DFT results

Crystal, Symmetry, Case, Functional, Result, experimental value
MnB4, Pnnm, no spin, r2SCAN meta-GGA, volume 7.2 Å³ per atom, MnB4 (C2/m): volume 7.33 Å³/atom (diffraction)
BiGeTe₃, #162, -, QSGW, calculated band gap 0.89 eV, -
beta-K2SO4-type Ba₂SiO₄, -, "neutral vacancy on the oxygen sublattice, O-rich", r2SCAN meta-GGA, defect formation energy 6.07 eV, -
Lu8CrGe3O20, P1, -, HSE06 hybrid DFT, calculated least direct gap 4.09 eV, -
Rb2SiSeS2, P-1, -, r2SCAN+rVV10, energy of formation -1.26 eV per atom, -
CeCo₃Cu₂, #191, -, r2SCAN meta-GGA, volume 14.3 Å³ per atom, -
BaZrTe₃, #62, -, a fit to the RPA's screening (on r2SCAN's bands), inverse range of the screening 1.17 Å⁻¹, -
Zn₃V₂TeO₁₀, #14, -, r2SCAN meta-GGA, volume 13.6 Å³ per atom, -